AuMn (Pm-3m, no. 221), cell parameters taken from VMn | r²SCAN | computed band gap: 0.0 eV; vs observed: unstrained AuMn (phase not stated): band gap 0 eV (metallic, no gap)
silicon carbide (P-6m2, no. 187) | PBEsol | density of electronic states g(E) within roughly 0.2 eV on either side of the Fermi level: 0.283 states/eV per atom | mean Fermi speed: 10.85 10⁵ m/s | total-energy difference E − E_P3m1: 1234 meV/atom
ScSi2TaO8 (I-4m2, no. 119) | LDA | incompressibility: 247 GPa
TiNb3Co8 (P-4m2, no. 115), -0.5% (001) biaxial strain | PBE | density of electronic states g(E) within roughly 0.4 eV on either side of the Fermi level: 1.535 states/eV per atom | spin polarization ratio near the Fermi energy: -10.79 % | maximum spin magnetic moment on a single atom: 0.442 μ_B | elastic strain energy: 0.693 meV/atom | half-trace of the in-plane stress tensor (compression negative): -1.827 GPa
FeCo2Ni4Au (Pmm2, no. 25), -2% (100) biaxial strain | PBEsol | longest Ni–X distance (X = first-shell neighbor): 2.618 Å | strain along the (100) plane normal: 2.349 %
Ni3Cu4Al5 (Cmm2) | SevenNet-0 (machine-learned potential) (remark: doubtful: it relaxed to a cell whose proportions differ from the given one's by over 8%) | formation enthalpy: -0.2 eV atom⁻¹
CuIn2GeO6 (P-6m2, no. 187), biaxially strained by +3% in the (11-20) plane, cell otherwise fixed | LDA | maximum spin magnetic moment on a single atom: 0.576 μ_B | half-trace of the in-plane stress tensor (compression negative): 10.12 GPa
YScGaN3 (Cm), -1% biaxial strain in the (001) plane | PBEsol | hole conductivity effective mass (directional harmonic mean): 0.353 m_0 | elastic strain energy: 2.978 meV/atom | half-trace of the in-plane stress tensor (compression negative): -3.910 GPa
wurtzite gallium(III) phosphide (P63mc, no. 186), +1% axial strain in the [11-20] direction | PBEsol | minimum optical phonon frequency ω_min at the Γ point (imaginary modes negative): 73.23 cm^-1
TaSi3C4 (P3m1, no. 156) | PET-OMAD-S (machine-learned potential) | shear modulus (VRH average): 107.5 GPa | VRH Young's modulus: 275.4 GPa | C11: 409.1 GPa | C12: 98.87 GPa | C13: 102.9 GPa | C33: 463.5 GPa
GaSbSe2Te (R3m) | PBE+D3(BJ) | volume per atom: 25 Å^3/atom
CeCoSi (P4/nmm) | PBEsol | magnetic moment per atom: 0.4 Bohr magnetons per atom
fcc metallic rhodium, at a pressure of 12 GPa | MEAM (force field) | volume per atom: 13 Å^3/atom; vs observed: Rh (Fm-3m) at ambient pressure: volume 13.75 Å³/atom (diffraction)
tungstenite (tungsten disulphide) (P63/mmc, no. 194), -1.5% (0001) biaxial strain | GW (G₀W₀@PBE) | computed minimum direct band gap: 2.455 eV; vs observed: WS2 (P63/mmc): smallest direct gap 1.97 eV (roughly, as the A exciton's energy, at an unstated temperature, by spectroscopic ellipsometry, on exfoliated multilayer flakes)
VSe2, sheet, +2% biaxial strain in its plane | PBE | EA: 5.3 eV
ordered Si3.5Ge1.5C2 (R3m, no. 160), -0.75% (0001) biaxial strain | PET-MAD-S 1.6 (machine-learned potential) | volume per atom: 14 Å^3/atom
Sr2HfSnO6 (P4/mmm) | r²SCAN (remark: doubtful: it includes the strain energy of another functional's geometry) | formation enthalpy: -3.1 eV atom⁻¹
W6PtAl (Pm-3) | PBEsol | a: 4.970 Å | density ρ: 17.92 g/cm3 | mean nearest-neighbour distance: 2.535 Å
Hf2Si3C4Ge (R3m), +3% biaxial strain in the (0001) plane, other dimensions held | rev-vdW-DF2 | density of electronic states g(E) within roughly 0.2 eV on either side of the Fermi level: 0.173 states/eV per atom | elastic strain energy: 26.36 meV/atom | half-trace of the in-plane stress tensor (compression negative): 9.666 GPa
Y2CuO4 (I4/mmm), on the lattice of Pr2CuO4 | PBEsol (remark: doubtful) | density of electronic states g(E) within roughly 0.2 eV on either side of the Fermi level: 0.104 states/eV per atom
Rb4Pd3Ni3S8 (C2), -1% biaxial strain in the (001) plane | PBE (remark: doubtful) | hole conductivity effective mass (directional harmonic mean): 3.371 m_0
lithium sulphide (Fm-3m, no. 225), cell parameters taken from Li2Se | LDA | conduction-band effective mass: 0.43 m_0
Sr3Ca3Au2Hg2 (Amm2, no. 38), +1% (001) biaxial strain | PET-OMAD-S (machine-learned potential) | elastic strain energy: 0.911 meV/atom | half-trace of the in-plane stress tensor (compression negative): 0.507 GPa
Se (C2/m), at 6 GPa | r²SCAN (remark: doubtful) | density of electronic states g(E) within roughly 0.2 eV on either side of the Fermi level: 0.094 states/eV per atom
BaCaLuAsO6 (P4/nmm, no. 129) | MACE-MPA-0 (machine-learned potential) | maximum phonon frequency at Γ (simulation cell): 769.6 cm^-1 | E − E(F-43m ordering): -13.29 meV/atom
titanium trialuminide (C2/m, no. 12) | r²SCAN | shortest distance between aluminum and a neighbouring atom: 2.734 Å
CsRbPb2Cl6 (P4/mmm, no. 123) | MACE-MPA-0+D3(BJ) (machine-learned potential) | minimum optical phonon frequency ω_min at the Γ point (imaginary modes negative): -26.51 cm^-1
chalcopyrite AgGaS2 (I-42d) | PBE | volume per atom: 22 Å^3/atom; vs observed: volume 21.15 Å³/atom (diffraction)
In2GaAs3 (P3m1, no. 156), biaxially strained by +4.5% in the (0001) plane, cell otherwise fixed | PET-OMat-S+D3(BJ) (machine-learned potential) | elastic strain energy: 40.95 meV/atom | half-trace of the in-plane stress tensor (compression negative): 4.907 GPa
KNaF2 (R-3m), +2.25% shear strain between [11-20] and [0001] | PBEsol | static εr: 6
Al2TaRu3 (P4/mmm, no. 123) | PBEsol | density of electronic states g(E) within roughly 0.2 eV on either side of the Fermi level: 0.369 states/eV per atom
ordered In0.5Ga1.5O3 (Cm, no. 8), +4.5% (010) biaxial strain | PBE | volume per atom: 13 Å^3/atom